Relaxed structures from a DFT study of interstitial Ti in MoSe2 (P63/mmc)

They can include metastable forms and reference structures, such as a clean host or a free molecule. Learned potentials proposed many of the starting structures, and made any amorphous part.

A periodic cell (Mo18Se36Ti, charge -1, atomic moments summing to 2.5 μB), relaxed in r2SCAN+rVV10:
55
Lattice="9.916 0 0 4.958 8.5875 0 0 0 13.0926" pbc="T T T"
Se 1.628 0.996 1.676
Se 4.972 0.99 1.68
Se 3.3 3.845 1.682
Se 6.598 3.826 1.685
Se 9.909 3.818 1.676
Se 4.932 6.71 1.686
Se 8.251 6.703 1.682
Se 11.57 6.715 1.684
Se 8.227 0.968 1.888
Mo 3.297 1.919 3.339
Mo 4.958 4.802 3.343
Mo 8.256 4.77 3.338
Mo 11.542 4.8 3.339
Mo 6.582 7.672 3.338
Mo 9.908 7.668 3.338
Mo 6.535 1.965 3.416
Mo 9.951 1.96 3.404
Mo 13.204 7.589 3.41
Se 1.664 0.974 5.022
Se 4.914 0.966 5.035
Se 8.251 0.978 5.036
Se 3.294 3.845 4.983
Se 6.597 3.879 5.027
Se 9.913 3.866 5.025
Se 4.975 6.69 5.025
Se 8.247 6.703 4.976
Se 11.525 6.69 5.026
Se 6.555 1.936 8.028
Se 3.266 1.95 8.005
Se 4.919 4.801 8.04
Se 8.222 4.799 8.033
Se 11.541 4.807 8.027
Se 6.587 7.633 8.011
Se 9.856 7.634 8.017
Se 13.184 7.669 8.046
Se 9.862 1.926 8.054
Mo 1.655 0.939 9.646
Mo 4.888 0.95 9.655
Mo 8.183 0.989 9.679
Mo 3.27 3.853 9.698
Mo 6.579 3.856 9.689
Mo 9.892 3.889 9.685
Mo 4.949 6.718 9.681
Mo 8.218 6.7 9.703
Mo 11.508 6.718 9.684
Se 3.26 1.919 11.331
Se 6.442 1.964 11.346
Se 10.054 2.026 11.37
Se 4.918 4.806 11.352
Se 8.225 4.791 11.368
Se 11.536 4.82 11.353
Se 13.168 7.581 11.399
Se 6.574 7.661 11.366
Se 9.862 7.66 11.362
Ti 8.294 1.087 12.618

A periodic cell (Mo18Se36Ti, charge -1, atomic moments summing to 2.5 μB), relaxed in r2SCAN+rVV10:
55
Lattice="9.916 0 0 4.958 8.5875 0 0 0 13.0926" pbc="T T T"
Ti 3.172 1.808 0.485
Se 1.429 0.831 1.669
Se 5.082 0.92 1.675
Se 8.262 0.972 1.731
Se 6.627 3.824 1.704
Se 9.919 3.818 1.698
Se 3.324 3.923 1.658
Se 4.96 6.664 1.72
Se 8.264 6.686 1.698
Se 11.569 6.677 1.719
Mo 3.373 1.938 3.36
Mo 6.628 1.935 3.397
Mo 9.867 1.949 3.411
Mo 4.982 4.764 3.385
Mo 8.276 4.777 3.362
Mo 11.547 4.759 3.382
Mo 6.609 7.572 3.397
Mo 9.901 7.622 3.38
Mo 13.219 7.629 3.369
Se 1.692 0.976 4.98
Se 4.967 0.956 5.027
Se 3.309 3.818 5.021
Se 6.637 3.837 5.044
Se 9.911 3.842 5.05
Se 4.948 6.674 5.045
Se 8.28 6.672 5.041
Se 11.569 6.679 5.023
Se 8.26 0.944 5.055
Se 3.308 1.91 8.046
Se 6.644 1.923 8.043
Se 4.99 4.79 8.05
Se 9.917 7.598 8.048
Se 9.899 1.911 8.061
Se 8.268 4.772 8.098
Se 11.538 4.785 8.051
Se 6.605 7.62 8.061
Se 13.22 7.631 8.091
Mo 1.616 0.939 9.693
Mo 5.023 0.921 9.661
Mo 8.263 0.967 9.737
Mo 6.608 3.811 9.737
Mo 9.931 3.804 9.74
Mo 3.31 3.888 9.666
Mo 4.97 6.679 9.737
Mo 8.262 6.701 9.739
Mo 11.556 6.674 9.731
Se 3.353 1.933 11.204
Se 6.591 1.897 11.392
Se 9.924 1.896 11.406
Se 4.946 4.764 11.389
Se 8.262 4.771 11.397
Se 11.583 4.764 11.391
Se 9.918 7.647 11.39
Se 13.213 7.629 11.395
Se 6.607 7.65 11.401

A periodic cell (Mo38Se76Ti, atomic moments summing to 1.8 μB), relaxed in r2SCAN+rVV10:
115
Lattice="-11.5687 -8.5875 0 -13.2214 5.725 0 -6.6107 0 -13.0926" pbc="T T T"
Se -24.797 -4.762 -11.465
Se -21.487 -4.764 -11.461
Se -18.18 -4.776 -11.453
Se -14.867 -4.763 -11.462
Se -26.44 -1.901 -11.461
Se -23.138 -1.904 -11.473
Se -19.832 -1.912 -11.466
Se -16.526 -1.916 -11.467
Se -13.215 -1.897 -11.468
Se -9.911 -1.898 -11.453
Se -24.782 0.964 -11.465
Se -21.486 0.953 -11.46
Se -18.18 0.95 -11.463
Se -14.885 0.963 -11.47
Se -11.576 0.962 -11.462
Se -16.536 3.827 -11.452
Se -16.524 -7.627 -11.372
Se -8.264 0.958 -11.37
Se -19.832 3.811 -11.372
Mo -14.847 -6.656 -9.783
Mo -26.449 -3.811 -9.795
Mo -23.138 -3.806 -9.808
Mo -19.829 -3.813 -9.795
Mo -16.528 -3.82 -9.795
Mo -13.219 -3.805 -9.807
Mo -24.787 -0.95 -9.807
Mo -21.489 -0.955 -9.807
Mo -18.178 -0.955 -9.807
Mo -14.876 -0.948 -9.812
Mo -11.569 -0.947 -9.796
Mo -23.137 1.921 -9.795
Mo -19.831 1.88 -9.784
Mo -16.532 1.917 -9.797
Mo -13.23 1.912 -9.807
Mo -9.945 1.926 -9.786
Mo -18.179 -6.628 -9.727
Mo -8.3 -0.977 -9.729
Mo -18.148 4.753 -9.729
Se -16.505 -7.617 -8.098
Se -21.495 -4.755 -8.134
Se -14.86 -4.752 -8.132
Se -11.571 -4.767 -8.145
Se -18.18 -4.73 -8.1
Se -26.427 -1.901 -8.132
Se -23.138 -1.904 -8.145
Se -19.833 -1.901 -8.145
Se -16.521 -1.902 -8.147
Se -13.229 -1.9 -8.146
Se -9.951 -1.92 -8.102
Se -21.492 0.942 -8.133
Se -18.174 0.939 -8.132
Se -14.877 0.953 -8.146
Se -11.588 0.963 -8.133
Se -8.284 0.967 -8.1
Se -19.833 3.791 -8.096
Se -16.498 3.802 -8.104
Se -13.218 3.821 -8.147
Se -14.903 -6.664 -4.988
Se -11.568 -6.653 -4.996
Se -23.117 -3.829 -4.992
Se -19.813 -3.825 -4.958
Se -13.227 -3.801 -4.96
Se -9.909 -3.804 -4.96
Se -4.975 -0.961 -4.96
Se -21.449 -0.942 -4.99
Se -16.541 1.89 -4.96
Se -13.221 1.868 -4.992
Se -9.906 1.893 -4.958
Se -14.896 4.755 -4.994
Se -18.183 -6.683 -4.945
Se -16.524 -3.815 -4.946
Se -18.172 -0.962 -4.946
Se -14.88 -0.96 -4.945
Se -11.568 -0.961 -4.947
Se -8.263 -0.958 -4.947
Se -19.83 1.905 -4.947
Mo -13.253 -7.615 -3.364
Mo -23.101 -1.885 -3.364
Mo -13.222 3.766 -3.365
Mo -21.456 -4.788 -3.306
Mo -18.171 -4.774 -3.284
Mo -14.869 -4.779 -3.295
Mo -8.264 -4.783 -3.298
Mo -11.57 -4.742 -3.308
Mo -19.832 -1.915 -3.296
Mo -16.525 -1.914 -3.28
Mo -13.223 -1.907 -3.285
Mo -9.912 -1.907 -3.285
Mo -6.614 -1.912 -3.285
Mo -18.182 0.943 -3.285
Mo -8.263 0.944 -3.284
Mo -4.952 0.95 -3.297
Mo -14.873 0.958 -3.297
Mo -11.572 0.951 -3.297
Mo -16.554 3.794 -3.309
Se -11.569 -6.673 -1.72
Se -23.137 -3.82 -1.722
Se -14.876 4.765 -1.72
Se -14.865 -6.689 -1.64
Se -19.825 -3.824 -1.63
Se -16.516 -3.825 -1.622
Se -13.221 -3.812 -1.629
Se -9.915 -3.815 -1.632
Se -6.619 -3.826 -1.627
Se -21.49 -0.964 -1.639
Se -18.186 -0.965 -1.623
Se -8.263 -0.958 -1.619
Se -4.961 -0.961 -1.631
Se -14.875 -0.946 -1.625
Se -11.569 -0.95 -1.626
Se -16.534 1.901 -1.63
Se -13.221 1.914 -1.639
Se -9.914 1.902 -1.631
Se -6.604 1.9 -1.627
Ti 0 0.001 0

A periodic cell (Mo38Se76Ti, charge -1, atomic moments summing to 2.6 μB), relaxed in r2SCAN+rVV10:
115
Lattice="-11.5687 -8.5875 0 -13.2214 5.725 0 -6.6107 0 -13.0926" pbc="T T T"
Se -24.796 -4.762 -11.453
Se -14.866 -4.762 -11.456
Se -26.437 -1.901 -11.45
Se -23.139 -1.903 -11.461
Se -19.832 -1.912 -11.454
Se -16.524 -1.915 -11.455
Se -13.215 -1.9 -11.458
Se -18.179 0.949 -11.45
Se -24.782 0.962 -11.454
Se -21.486 0.951 -11.452
Se -14.883 0.962 -11.458
Se -11.576 0.96 -11.454
Se -16.519 -7.626 -11.369
Se -21.488 -4.763 -11.449
Se -18.179 -4.772 -11.446
Se -9.911 -1.901 -11.445
Se -8.265 0.957 -11.367
Se -19.833 3.81 -11.376
Se -16.532 3.824 -11.445
Mo -14.847 -6.652 -9.772
Mo -26.449 -3.811 -9.783
Mo -23.14 -3.803 -9.794
Mo -19.827 -3.813 -9.783
Mo -16.527 -3.819 -9.784
Mo -13.221 -3.807 -9.794
Mo -21.491 -0.951 -9.793
Mo -18.177 -0.955 -9.794
Mo -24.786 -0.949 -9.792
Mo -14.874 -0.947 -9.798
Mo -11.566 -0.947 -9.785
Mo -23.136 1.92 -9.783
Mo -19.833 1.885 -9.772
Mo -16.529 1.919 -9.785
Mo -13.227 1.912 -9.795
Mo -9.944 1.926 -9.776
Mo -18.177 -6.629 -9.722
Mo -8.296 -0.976 -9.723
Mo -18.154 4.756 -9.723
Se -16.51 -7.62 -8.09
Se -21.495 -4.759 -8.121
Se -14.862 -4.755 -8.116
Se -11.57 -4.768 -8.131
Se -18.179 -4.734 -8.089
Se -26.431 -1.902 -8.118
Se -23.139 -1.904 -8.127
Se -19.834 -1.903 -8.131
Se -16.521 -1.904 -8.134
Se -13.226 -1.902 -8.132
Se -9.946 -1.92 -8.093
Se -21.491 0.945 -8.118
Se -18.176 0.942 -8.12
Se -14.876 0.954 -8.131
Se -11.583 0.96 -8.12
Se -8.281 0.965 -8.094
Se -19.834 3.795 -8.085
Se -16.504 3.803 -8.095
Se -13.22 3.82 -8.133
Se -18.181 -6.683 -4.959
Se -14.897 -6.666 -4.997
Se -11.567 -6.658 -5.008
Se -23.12 -3.828 -4.999
Se -19.818 -3.823 -4.972
Se -16.525 -3.817 -4.961
Se -13.225 -3.804 -4.972
Se -9.91 -3.807 -4.975
Se -18.175 -0.961 -4.96
Se -14.879 -0.959 -4.958
Se -11.567 -0.96 -4.961
Se -8.261 -0.959 -4.965
Se -4.97 -0.961 -4.974
Se -21.454 -0.942 -5
Se -19.831 1.905 -4.961
Se -16.539 1.892 -4.976
Se -13.222 1.872 -5.003
Se -9.906 1.897 -4.971
Se -14.891 4.757 -5.003
Mo -13.247 -7.618 -3.369
Mo -23.105 -1.887 -3.37
Mo -13.223 3.767 -3.37
Mo -21.457 -4.788 -3.316
Mo -18.174 -4.775 -3.297
Mo -14.872 -4.782 -3.307
Mo -8.265 -4.783 -3.31
Mo -11.568 -4.747 -3.32
Mo -19.834 -1.916 -3.307
Mo -16.527 -1.916 -3.294
Mo -13.224 -1.908 -3.298
Mo -9.91 -1.912 -3.299
Mo -6.615 -1.914 -3.3
Mo -18.18 0.944 -3.298
Mo -8.261 0.941 -3.299
Mo -4.952 0.948 -3.309
Mo -14.874 0.957 -3.308
Mo -11.574 0.95 -3.309
Mo -16.554 3.789 -3.32
Se -11.568 -6.673 -1.717
Se -23.136 -3.82 -1.725
Se -14.882 4.763 -1.723
Se -14.869 -6.687 -1.647
Se -19.825 -3.822 -1.639
Se -16.518 -3.825 -1.634
Se -13.222 -3.812 -1.642
Se -9.915 -3.814 -1.641
Se -6.619 -3.825 -1.639
Se -21.489 -0.961 -1.648
Se -18.186 -0.963 -1.635
Se -11.569 -0.951 -1.639
Se -8.262 -0.96 -1.631
Se -4.964 -0.962 -1.642
Se -14.877 -0.947 -1.637
Se -16.535 1.899 -1.636
Se -13.222 1.91 -1.647
Se -9.913 1.901 -1.644
Se -6.605 1.9 -1.639
Ti 0 0.001 0

A periodic cell (Mo38Se76Ti, charge +2, atomic moments summing to 1.8 μB), relaxed in r2SCAN+rVV10:
115
Lattice="-11.5687 -8.5875 0 -13.2214 5.725 0 -6.6107 0 -13.0926" pbc="T T T"
Se -24.796 -4.763 -11.453
Se -21.497 -4.752 -11.451
Se -14.858 -4.752 -11.452
Se -26.423 -1.901 -11.451
Se -23.136 -1.905 -11.455
Se -19.832 -1.913 -11.452
Se -16.521 -1.912 -11.454
Se -13.217 -1.897 -11.455
Se -21.49 0.938 -11.452
Se -18.173 0.935 -11.451
Se -24.783 0.961 -11.453
Se -14.882 0.958 -11.454
Se -11.59 0.964 -11.452
Se -16.489 -7.609 -11.408
Se -18.178 -4.761 -11.448
Se -9.921 -1.907 -11.449
Se -8.3 0.981 -11.408
Se -19.83 3.773 -11.408
Se -16.521 3.816 -11.447
Mo -18.178 -6.654 -9.767
Mo -14.841 -6.657 -9.785
Mo -26.444 -3.81 -9.789
Mo -23.142 -3.807 -9.792
Mo -19.833 -3.816 -9.789
Mo -16.521 -3.816 -9.79
Mo -13.214 -3.805 -9.794
Mo -21.486 -0.958 -9.792
Mo -18.175 -0.961 -9.793
Mo -14.873 -0.95 -9.794
Mo -8.281 -0.961 -9.769
Mo -24.782 -0.949 -9.793
Mo -11.568 -0.945 -9.79
Mo -23.133 1.912 -9.79
Mo -19.832 1.874 -9.784
Mo -16.531 1.909 -9.789
Mo -13.231 1.914 -9.793
Mo -9.947 1.931 -9.785
Mo -18.16 4.762 -9.768
Se -16.511 -7.622 -8.127
Se -21.495 -4.76 -8.126
Se -18.176 -4.759 -8.121
Se -14.859 -4.757 -8.128
Se -11.564 -4.764 -8.133
Se -26.429 -1.899 -8.126
Se -23.136 -1.904 -8.13
Se -19.83 -1.91 -8.133
Se -16.521 -1.908 -8.132
Se -13.22 -1.899 -8.133
Se -9.922 -1.906 -8.123
Se -21.486 0.945 -8.126
Se -18.177 0.941 -8.126
Se -14.878 0.955 -8.132
Se -11.582 0.965 -8.127
Se -8.277 0.966 -8.127
Se -19.832 3.803 -8.127
Se -16.52 3.815 -8.121
Se -13.224 3.823 -8.132
Se -18.176 -6.685 -4.961
Se -14.881 -6.677 -4.972
Se -11.569 -6.665 -4.966
Se -23.124 -3.828 -4.966
Se -19.819 -3.827 -4.965
Se -16.523 -3.818 -4.96
Se -13.224 -3.803 -4.967
Se -9.915 -3.807 -4.967
Se -21.478 -0.956 -4.97
Se -18.181 -0.964 -4.96
Se -14.88 -0.954 -4.961
Se -11.57 -0.953 -4.96
Se -8.264 -0.958 -4.963
Se -4.972 -0.963 -4.967
Se -19.837 1.901 -4.96
Se -16.541 1.895 -4.965
Se -13.224 1.897 -4.972
Se -9.906 1.897 -4.966
Se -14.89 4.76 -4.966
Mo -13.24 -7.625 -3.325
Mo -21.453 -4.793 -3.307
Mo -18.17 -4.777 -3.3
Mo -14.87 -4.771 -3.304
Mo -8.268 -4.775 -3.303
Mo -11.569 -4.736 -3.309
Mo -23.12 -1.901 -3.324
Mo -19.833 -1.918 -3.303
Mo -16.528 -1.912 -3.299
Mo -13.226 -1.901 -3.3
Mo -9.915 -1.905 -3.301
Mo -6.619 -1.914 -3.3
Mo -18.187 0.942 -3.299
Mo -8.259 0.945 -3.3
Mo -4.957 0.947 -3.304
Mo -14.879 0.953 -3.303
Mo -11.568 0.954 -3.304
Mo -16.56 3.794 -3.308
Mo -13.222 3.791 -3.326
Se -11.571 -6.636 -1.685
Se -23.101 -3.844 -1.684
Se -14.912 4.746 -1.685
Se -14.88 -6.678 -1.646
Se -19.811 -3.826 -1.641
Se -16.519 -3.82 -1.639
Se -13.228 -3.798 -1.642
Se -9.91 -3.801 -1.641
Se -6.618 -3.823 -1.64
Se -21.479 -0.956 -1.644
Se -18.184 -0.966 -1.638
Se -14.879 -0.951 -1.639
Se -8.264 -0.958 -1.637
Se -4.978 -0.962 -1.642
Se -11.569 -0.949 -1.64
Se -16.543 1.889 -1.641
Se -13.223 1.898 -1.645
Se -9.904 1.89 -1.642
Se -6.605 1.9 -1.64
Ti 0 0 0

A periodic cell (Mo38Se76Ti, charge +1, atomic moments summing to 2.6 μB), relaxed in r2SCAN+rVV10:
115
Lattice="-11.5687 -8.5875 0 -13.2214 5.725 0 -6.6107 0 -13.0926" pbc="T T T"
Se -24.798 -4.761 -11.462
Se -21.488 -4.762 -11.458
Se -14.866 -4.762 -11.458
Se -26.436 -1.901 -11.456
Se -23.136 -1.903 -11.469
Se -19.831 -1.912 -11.462
Se -16.524 -1.914 -11.465
Se -13.213 -1.897 -11.466
Se -18.179 0.95 -11.458
Se -24.781 0.964 -11.462
Se -21.485 0.952 -11.457
Se -14.883 0.962 -11.466
Se -11.576 0.962 -11.459
Se -16.522 -7.628 -11.369
Se -18.178 -4.777 -11.446
Se -9.907 -1.898 -11.445
Se -8.266 0.96 -11.368
Se -19.831 3.813 -11.367
Se -16.535 3.826 -11.445
Mo -14.846 -6.658 -9.782
Mo -26.447 -3.812 -9.792
Mo -23.138 -3.807 -9.805
Mo -19.829 -3.816 -9.794
Mo -16.525 -3.816 -9.794
Mo -13.217 -3.805 -9.805
Mo -24.784 -0.95 -9.804
Mo -21.487 -0.955 -9.805
Mo -18.175 -0.957 -9.805
Mo -14.873 -0.95 -9.81
Mo -11.567 -0.948 -9.794
Mo -23.135 1.916 -9.793
Mo -19.831 1.879 -9.781
Mo -16.53 1.913 -9.794
Mo -13.229 1.913 -9.805
Mo -9.944 1.927 -9.784
Mo -18.179 -6.638 -9.726
Mo -8.294 -0.97 -9.725
Mo -18.148 4.755 -9.725
Se -16.503 -7.616 -8.097
Se -21.495 -4.754 -8.134
Se -14.859 -4.751 -8.133
Se -11.569 -4.767 -8.144
Se -18.177 -4.731 -8.104
Se -26.424 -1.9 -8.131
Se -23.136 -1.904 -8.144
Se -19.831 -1.902 -8.145
Se -16.52 -1.901 -8.145
Se -13.226 -1.899 -8.145
Se -9.947 -1.919 -8.104
Se -21.49 0.942 -8.132
Se -18.172 0.938 -8.132
Se -14.874 0.952 -8.146
Se -11.586 0.964 -8.134
Se -8.286 0.972 -8.098
Se -19.831 3.792 -8.095
Se -16.497 3.801 -8.104
Se -13.217 3.821 -8.145
Se -14.904 -6.663 -4.989
Se -11.57 -6.654 -4.998
Se -23.115 -3.834 -4.995
Se -19.815 -3.827 -4.959
Se -13.228 -3.801 -4.961
Se -9.911 -3.805 -4.961
Se -4.977 -0.962 -4.962
Se -21.453 -0.943 -4.989
Se -16.542 1.888 -4.96
Se -13.224 1.869 -4.989
Se -9.906 1.891 -4.959
Se -14.898 4.753 -4.996
Se -18.183 -6.684 -4.948
Se -16.527 -3.815 -4.947
Se -18.175 -0.964 -4.948
Se -14.881 -0.962 -4.947
Se -11.57 -0.96 -4.948
Se -8.265 -0.958 -4.949
Se -19.832 1.904 -4.949
Mo -13.253 -7.617 -3.368
Mo -23.107 -1.893 -3.367
Mo -13.222 3.775 -3.367
Mo -21.457 -4.79 -3.308
Mo -18.172 -4.775 -3.287
Mo -14.871 -4.776 -3.299
Mo -8.266 -4.779 -3.3
Mo -11.57 -4.741 -3.311
Mo -19.834 -1.915 -3.299
Mo -16.527 -1.913 -3.283
Mo -13.226 -1.906 -3.288
Mo -9.913 -1.908 -3.288
Mo -6.617 -1.912 -3.289
Mo -18.184 0.943 -3.288
Mo -8.262 0.945 -3.287
Mo -4.953 0.95 -3.301
Mo -14.875 0.953 -3.299
Mo -11.572 0.953 -3.299
Mo -16.555 3.795 -3.311
Se -11.57 -6.676 -1.726
Se -23.134 -3.822 -1.724
Se -14.878 4.766 -1.724
Se -14.865 -6.688 -1.647
Se -19.825 -3.825 -1.634
Se -16.517 -3.825 -1.627
Se -13.222 -3.813 -1.635
Se -9.916 -3.815 -1.636
Se -6.619 -3.826 -1.631
Se -21.494 -0.965 -1.647
Se -18.188 -0.966 -1.627
Se -11.57 -0.95 -1.63
Se -8.264 -0.959 -1.623
Se -4.964 -0.961 -1.636
Se -14.877 -0.949 -1.627
Se -16.535 1.899 -1.635
Se -13.223 1.914 -1.647
Se -9.913 1.9 -1.635
Se -6.603 1.899 -1.631
Ti 0 0 0

A periodic cell (Mo38Se76Ti, charge +3, atomic moments summing to 0.9 μB), relaxed in r2SCAN+rVV10:
115
Lattice="-11.5687 -8.5875 0 -13.2214 5.725 0 -6.6107 0 -13.0926" pbc="T T T"
Ti -6.614 -0.003 -13.084
Se -16.482 -7.591 -11.463
Se -24.791 -4.76 -11.465
Se -21.499 -4.742 -11.467
Se -18.172 -4.741 -11.467
Se -14.852 -4.744 -11.465
Se -26.414 -1.898 -11.467
Se -23.135 -1.904 -11.466
Se -19.829 -1.911 -11.464
Se -16.516 -1.908 -11.463
Se -13.219 -1.895 -11.467
Se -9.932 -1.911 -11.48
Se -21.491 0.931 -11.474
Se -18.164 0.927 -11.47
Se -24.782 0.961 -11.468
Se -14.878 0.956 -11.465
Se -11.595 0.967 -11.473
Se -8.294 1.017 -11.47
Se -19.809 3.758 -11.479
Se -16.502 3.812 -11.472
Mo -14.841 -6.657 -9.808
Mo -18.173 -6.648 -9.809
Mo -26.44 -3.805 -9.805
Mo -23.141 -3.805 -9.803
Mo -19.831 -3.815 -9.803
Mo -16.516 -3.813 -9.801
Mo -13.208 -3.802 -9.805
Mo -21.483 -0.958 -9.805
Mo -18.173 -0.962 -9.804
Mo -8.268 -0.952 -9.842
Mo -24.779 -0.945 -9.804
Mo -14.87 -0.949 -9.802
Mo -11.565 -0.939 -9.812
Mo -23.126 1.913 -9.813
Mo -19.83 1.876 -9.818
Mo -16.53 1.91 -9.807
Mo -13.229 1.918 -9.806
Mo -9.945 1.93 -9.815
Mo -18.158 4.768 -9.823
Se -16.515 -7.626 -8.165
Se -9.898 -1.893 -8.163
Se -8.268 0.959 -8.175
Se -19.832 3.816 -8.181
Se -21.492 -4.767 -8.144
Se -18.173 -4.766 -8.141
Se -14.855 -4.761 -8.142
Se -11.554 -4.758 -8.146
Se -26.431 -1.895 -8.142
Se -23.134 -1.903 -8.139
Se -19.83 -1.91 -8.142
Se -16.519 -1.907 -8.14
Se -13.21 -1.895 -8.145
Se -18.182 0.949 -8.146
Se -21.479 0.953 -8.148
Se -14.878 0.961 -8.144
Se -11.574 0.967 -8.147
Se -16.531 3.825 -8.15
Se -13.225 3.826 -8.142
Se -18.176 -6.688 -4.95
Se -14.882 -0.955 -4.953
Se -11.571 -0.952 -4.95
Se -8.267 -0.959 -4.953
Se -4.97 -0.967 -4.951
Se -16.546 1.9 -4.951
Se -13.227 1.904 -4.953
Se -14.871 -6.687 -4.944
Se -11.57 -6.677 -4.915
Se -23.133 -3.821 -4.921
Se -19.827 -3.829 -4.947
Se -16.523 -3.823 -4.949
Se -13.219 -3.811 -4.946
Se -9.923 -3.814 -4.945
Se -21.501 -0.968 -4.933
Se -18.19 -0.966 -4.949
Se -19.846 1.897 -4.947
Se -9.909 1.905 -4.949
Se -14.886 4.764 -4.929
Mo -13.242 -7.63 -3.272
Mo -21.457 -4.791 -3.279
Mo -18.172 -4.78 -3.287
Mo -14.871 -4.772 -3.286
Mo -8.275 -4.775 -3.282
Mo -11.571 -4.74 -3.275
Mo -23.132 -1.909 -3.257
Mo -19.836 -1.922 -3.283
Mo -16.531 -1.913 -3.291
Mo -13.228 -1.9 -3.288
Mo -9.918 -1.904 -3.287
Mo -6.622 -1.916 -3.289
Mo -18.193 0.941 -3.288
Mo -8.26 0.944 -3.289
Mo -4.961 0.944 -3.288
Mo -14.885 0.951 -3.292
Mo -11.57 0.953 -3.29
Mo -16.56 3.796 -3.285
Mo -13.227 3.787 -3.286
Se -14.898 -6.674 -1.622
Se -11.589 -6.627 -1.616
Se -23.109 -3.872 -1.625
Se -19.807 -3.828 -1.621
Se -16.523 -3.818 -1.628
Se -13.236 -3.791 -1.623
Se -9.91 -3.794 -1.619
Se -6.62 -3.823 -1.626
Se -21.47 -0.951 -1.616
Se -18.183 -0.966 -1.627
Se -14.885 -0.953 -1.63
Se -11.572 -0.95 -1.628
Se -8.266 -0.958 -1.627
Se -4.986 -0.964 -1.627
Se -16.549 1.882 -1.629
Se -13.229 1.88 -1.627
Se -9.903 1.882 -1.626
Se -6.609 1.899 -1.628
Se -14.917 4.731 -1.632

A periodic cell (Mo18Se36Ti, atomic moments summing to 1.8 μB), relaxed in r2SCAN+rVV10 with forces of up to 0.26 eV/Å left:
55
Lattice="9.916 0 0 4.958 8.5875 0 0 0 13.0926" pbc="T T T"
Se 1.666 0.97 1.525
Se 8.233 0.949 1.553
Se 4.964 0.97 1.572
Se 3.311 3.828 1.571
Se 6.647 3.842 1.606
Se 9.908 3.809 1.588
Se 4.931 6.669 1.558
Se 8.245 6.692 1.589
Se 11.539 6.672 1.585
Mo 9.926 1.84 3.193
Mo 3.3 1.916 3.232
Mo 6.604 1.92 3.24
Mo 11.585 4.744 3.235
Mo 4.957 4.768 3.239
Mo 13.204 7.634 3.215
Mo 6.556 7.687 3.196
Mo 9.89 7.675 3.234
Mo 8.291 4.798 3.254
Se 8.259 0.943 4.877
Se 1.653 0.965 4.903
Se 4.955 0.987 4.906
Se 9.996 3.665 4.886
Se 3.323 3.817 4.906
Se 6.623 3.834 4.904
Se 4.94 6.694 4.873
Se 11.582 6.701 4.913
Se 8.169 6.846 4.901
Ti 9.608 5.545 6.304
Se 3.309 1.914 8.193
Se 6.621 1.914 8.184
Se 9.923 1.91 8.199
Se 4.964 4.777 8.189
Se 11.555 4.779 8.208
Se 6.613 7.645 8.2
Se 9.922 7.632 8.201
Se 13.227 7.64 8.204
Se 8.269 4.777 8.266
Mo 1.652 0.961 9.864
Mo 4.974 0.973 9.852
Mo 8.27 0.97 9.857
Mo 3.321 3.826 9.852
Mo 6.596 3.808 9.858
Mo 9.945 3.79 9.897
Mo 4.97 6.686 9.858
Mo 8.255 6.729 9.89
Mo 11.577 6.691 9.872
Se 3.314 1.919 11.51
Se 6.608 1.915 11.521
Se 9.92 1.895 11.539
Se 4.96 4.77 11.516
Se 8.261 4.776 11.518
Se 11.59 4.78 11.525
Se 13.228 7.641 11.516
Se 6.601 7.651 11.533
Se 9.929 7.657 11.524

A periodic cell (Mo18Se36Ti, atomic moments summing to 1.7 μB), relaxed in r2SCAN+rVV10:
55
Lattice="9.916 0 0 4.958 8.5875 0 0 0 13.0926" pbc="T T T"
Se 1.647 0.934 1.685
Se 4.951 0.938 1.674
Se 8.266 0.953 1.677
Se 3.303 3.813 1.676
Se 6.617 3.811 1.688
Se 9.9 3.815 1.685
Se 4.964 6.686 1.69
Se 11.559 6.679 1.673
Se 8.203 6.639 1.862
Mo 3.298 1.889 3.334
Mo 6.596 1.897 3.332
Mo 9.92 1.905 3.338
Mo 4.953 4.766 3.337
Mo 11.554 4.769 3.334
Mo 13.211 7.62 3.335
Mo 8.253 4.695 3.404
Mo 9.935 7.636 3.369
Mo 6.547 7.656 3.409
Se 1.648 0.981 5.022
Se 4.955 0.956 5.003
Se 8.259 0.951 4.983
Se 3.299 3.81 4.98
Se 6.575 3.786 5.019
Se 9.941 3.795 5.019
Se 4.918 6.66 5.024
Se 8.256 6.668 5.023
Se 11.573 6.67 5.004
Se 4.939 4.717 8.034
Se 11.581 4.722 8.046
Se 6.596 7.618 8.04
Se 13.227 7.62 8.021
Se 3.307 1.874 8.065
Se 6.617 1.888 8.053
Se 9.931 1.894 8.071
Se 8.272 4.748 8.06
Se 9.892 7.59 8.118
Mo 1.667 0.933 9.719
Mo 8.279 0.936 9.713
Mo 4.985 0.974 9.724
Mo 3.304 3.781 9.725
Mo 6.598 3.81 9.704
Mo 9.944 3.812 9.717
Mo 4.946 6.625 9.674
Mo 8.189 6.646 9.703
Mo 11.64 6.627 9.688
Se 3.312 1.88 11.395
Se 6.638 1.918 11.372
Se 9.921 1.892 11.374
Se 4.946 4.738 11.372
Se 8.247 4.712 11.385
Se 11.586 4.743 11.385
Se 6.483 7.618 11.375
Se 13.256 7.596 11.353
Se 10.275 7.762 11.477
Ti 8.423 6.838 12.582
